First-principles data

With MACE-MPA-0 (machine-learned potential), we obtain for AgCu2Sb (P3m1) (-1.5% uniaxial strain along [11-20]) a V/N of 17.7 Å^3/atom.

Calculations on ScTaP2 (P-6m2, no. 187) (P-6m2 site ordering, fraction of unlike pairs = 30%) with PET-MAD-S 1.6 (machine-learned potential) yield a V/N of 17.3 Å^3/atom.

With MACE-MPA-0 (machine-learned potential), we obtain for PdAg5Sn2 (Pmm2, no. 25) (+2% (100) biaxial strain) a V/N of 19.2 Å^3/atom.

With revPBE, we obtain for NiAs (P63/mmc) (started as wurtzite) a V/N of 17.7 Å^3/atom. Experiment gives NiAs (Cmc21) a volume of 14.27 Å³/atom (diffraction).

With PBE, we obtain for gamma′-NbCo3 a V/N of 12.0 Å^3/atom.

Calculations on WHfO4 (Cmmm, no. 65) (P = 8 GPa) with PBEsol yield a V/N of 11.5 Å^3/atom.

Calculations on Al4Sb3P (P-43m) with PBEsol yield a V/N of 26.8 Å^3/atom.

Calculations on cubic germanium selenide with PET-OMAD-S (machine-learned potential) yield a V/N of 21.5 Å^3/atom. Experimentally, GeSe (Pnma) has a volume of 22.57 Å³/atom (diffraction).

Calculations on fluorite-type purple plague with CHGNet 0.3.0 (machine-learned potential) yield a V/N of 18.5 Å^3/atom. Experiment gives it a volume of 18.00 Å³/atom (diffraction).

Calculations on B5AlSb6 (P3m1) with PBE yield a V/N of 20.0 Å^3/atom.

With PET-MAD-S 1.6 (machine-learned potential), we obtain for CuGa2GeN4 (P-6m2, no. 187) a V/N of 10.9 Å^3/atom.

Calculations on Cd2Hg2STe3 (Pm) (-1.2% biaxial strain in the (100) plane) with PW91 yield a V/N of 33.6 Å^3/atom.

With PET-OMAD-S (machine-learned potential), we obtain for hafnium silicate (Cmmm, no. 65) (-1% (001) biaxial strain) a V/N of 10.0 Å^3/atom. In experiments on unstrained HfSiO4 (I41/amd), the volume is 10.73 Å³/atom (diffraction).

With PBEsol, we obtain for Hf2TiNbN4 (Cmmm, no. 65) (-0.5% (001) biaxial strain) a V/N of 10.6 Å^3/atom.

Calculations on Cs2CdPbCl6 (Fm-3m, no. 225) with PET-MAD-S 1.6 (machine-learned potential) yield a V/N of 32.6 Å^3/atom.

With PET-MAD-S 1.6 (machine-learned potential), we obtain for hcp cadmium (P63/mmc, no. 194) (remark: doubtful: it relaxed to a cell whose proportions differ from the given one's by over 8%) a V/N of 22.3 Å^3/atom. In the lab, it shows a volume of 21.59 Å³/atom (diffraction).

With r²SCAN+rVV10, we obtain for molybdenum trioxide-II (uniaxial strain ε = -0.8% along [010]) a V/N of 12.4 Å^3/atom. As measured, unstrained MoO3 (Pnma) has a volume of 12.68 Å³/atom (293 K, diffraction).

With r2SCAN, we obtain for Ga2PSb (R3m) (at 8 GPa) a V/N of 22.1 Å^3/atom.

Calculations on ordered Cd0.5Zn0.5Te (R3m, no. 160) (+2% (0001) biaxial strain) with PET-OMat-S (machine-learned potential) yield a V/N of 33.8 Å^3/atom.

With PBE, we obtain for In5AlP2As4 (Pm, no. 6) a V/N of 27.4 Å^3/atom.

With PBE+D3(BJ), we obtain for CdI2-type titanium ditelluride a V/N of 25.1 Å^3/atom. Experiment gives it a volume of 26.76 Å³/atom (diffraction).

With PBEsol, we obtain for TaWCo6 (P4/mmm, no. 123) (-2.4% (001) biaxial strain) a V/N of 11.1 Å^3/atom.

With PBE, we obtain for cobalt monoboride (Pnma, no. 62) (uniaxial strain ε = +1.2% along [010]) a V/N of 7.8 Å^3/atom. Experimentally, unstrained CoB (Pnma) has a volume of 7.86 Å³/atom (diffraction).

Calculations on SnGe2O3 (I4/mmm, no. 139) with PBEsol yield a V/N of 17.0 Å^3/atom.